DFT results

compound  symmetry  case  functional  remark  result  measured
Hg2SO4  P2/c  -  HSE06@PBE  -  calculated max. energy gap near EF 3.024 eV; calculated energy gap between occupied and unoccupied states 3.024 eV  -
rhombohedral LuRbO2  R-3m  -  DFT-r2SCAN  -  calculated max. energy gap near EF 3.823 eV; calculated energy gap between occupied and unoccupied states 3.823 eV  -
orthorhombic Ga2PAs  Pmn2_1  -  GFN1-xTB (tight binding)  -  average volume per atom 23.2 Å³ per atom  -
hexagonal Ag3Ca3As2P  P-62m  -  RPBE  doubtful  elastic constant C44 36.76 GPa; Poisson's ratio from the Hill-averaged bulk and shear moduli 0.239; isotropic aggregate VP 4.492 km/s; transverse wave speed cT in a polycrystalline solid 2.632 km/s; Debye temperature ΘD from the average sound velocity 308.5 K  -
half-Heusler PtTiGe  -  -  DFT-PBE  -  calculated Eg (direct) 1.715 eV  -
trigonal Al2LaGe2  P-3m1  barium-for-lanthanum substitution, sublattice concentration 1/6  DFT-PBE  -  energy of substitution 0.64 eV  -
monoclinic InSc2N3  C2/m  neutral scandium vacancy (site 2 of 3), 24-atom cell, μi = μi(pure element)  DFT-PBE  -  formation energy E_f 8.92 eV  -
orthorhombic Mo2SSe3  Pmn2_1  sheet, 1L nanosheet  HSEsol  doubtful  E_vac − E_VBM 6.08 eV  -
Ga3PAsSb  P3m1  Te substituting for Sb, 1 in 4  PBE+D3(BJ)  doubtful: it includes the strain energy of another functional's geometry  energy of substitution 0.05 eV  -
AuCu2Sn3  P-1  neutral N interstitial, 24-atom cell, from the pure elements  MACE-MPA-0 (machine-learned potential)  -  formation energy E_f 1.85 eV  -
hexagonal YMg4Ca  P-6m2  -  PW91  doubtful: it includes the strain energy of another functional's geometry  heat of formation -0.10 eV/atom  -
Ge2SiN4  R3m  neutral O interstitial, 28-atom cell  GLLB-SC  -  calculated max. energy gap near EF 3.105 eV; calculated energy gap between occupied and unoccupied states 3.105 eV  -
tetragonal AgRbCsSbI6  P4mm  -  DFT-PBEsol  doubtful: the cell and its end members may not have kept one structure  ΔH_mix relative to Cs2AgSbI6 (P4/mmm) and Rb2AgSbI6 (P4/mmm) -0.522 meV/atom  -
Cd2ZnS2Se  I-4m2  (100) surface, 8.1 Å film  Stillinger-Weber (force field)  -  γ_surf 0.92 J/m2  -
hexagonal BN  P-6m2  sheet, thickness of 2 layers  DFT (LDA)  -  energy of cleavage 0.16 J/m2  -
rhombohedral Sn2K2O3  -  -  DFT-PBEsol  -  average volume per atom 21.1 Å³ per atom  volume 21.28 Å³/atom (diffraction)
monoclinic SnIn2SiO7  Cm  -  SevenNet-l3i5 (machine-learned potential)  -  average volume per atom 13.8 Å³ per atom  -
orthorhombic NiPdGeSi  Pmn2_1  (1 0 0) face, film thickness 5.2 Å  SevenNet-l3i5 (machine-learned potential)  -  γ_surf 1.17 J/m2  -
GaSe  -  sheet  DFT-PBE  -  heat of formation -0.58 eV/atom  -
monoclinic W4Se7Te  Pm  neutral selenium vacancy (site 7 of 7), supercell size: 24 atoms  DFT-PBE  -  calculated max. energy gap near EF 0.432 eV; calculated energy gap between occupied and unoccupied states 0.432 eV  -
orthorhombic ZnCd2SeTe2  Imm2  (0 1 0) face, film thickness 8.8 Å  DFT-r2SCAN  -  conduction band minimum below the vacuum level 3.93 eV  -
monoclinic Fe6Mn  C2/m  (0 0 1) face, film thickness 7.2 Å  MEAM (force field)  -  γ_surf 2.36 J/m2  -
cubic Re2MoTi  Fm-3m  (1 1 0) face, film thickness 4.4 Å  r2SCAN+SOC  doubtful  density of states within about 0.2 eV of the Fermi energy 0.837 states/eV per atom  -
trigonal Ca2BaSb2  P-3m1  (11-20) face, film thickness 10.2 Å  HSE06@PBE  -  E_vac − E_VBM 4.07 eV  -
orthorhombic tridymite (SiO2)  C222_1  (1 1 0) face, film thickness 13.2 Å  DFT-PBEsol  -  E_vac − E_VBM 6.56 eV  SiO2 (amorphous): ionisation energy 9.4 eV
D022 Pd3V  -  (1 0 0) face, film thickness 3.8 Å  PBE+rVV10L  -  density of states within about 0.2 eV of the Fermi energy 1.178 states/eV per atom; spin polarization ratio near the Fermi energy 27.37 %; largest on-site spin moment 1.236 μB  -
cubic Ta3ZrC4  Pm-3m  neutral carbon vacancy (next to 4 Ta and 2 Zr), supercell size: 32 atoms  DFT-PBEsol  -  density of states within about 0.4 eV of the Fermi energy 0.308 states/eV per atom  -
monoclinic TiWZr2Se8  C2/m  -  DFT (LDA)  -  density of states within about 0.4 eV of the Fermi energy 0.460 states/eV per atom  -
tetragonal Si3C  P-4m2  -  DFT-PBEsol  -  density of states within about 0.4 eV of the Fermi energy 0.157 states/eV per atom  -
tetragonal Ni6GeSi  P4/mmm  neutral silicon vacancy, 32-atom cell, μi = μi(pure element)  SevenNet-l3i5 (machine-learned potential)  -  formation energy E_f 2.97 eV  -
MgZn2O3  P3m1  Au substituting for Mg (site 1 of 2), 1 in 6  DFT-r2SCAN  doubtful: it includes the strain energy of another functional's geometry  energy of substitution 7.77 eV  -
trigonal Ta6CN2  P-31m  neutral tantalum vacancy, 27-atom cell, μi = μi(pure element)  MACE-MPA-0 (machine-learned potential)  -  formation energy E_f 2.99 eV  -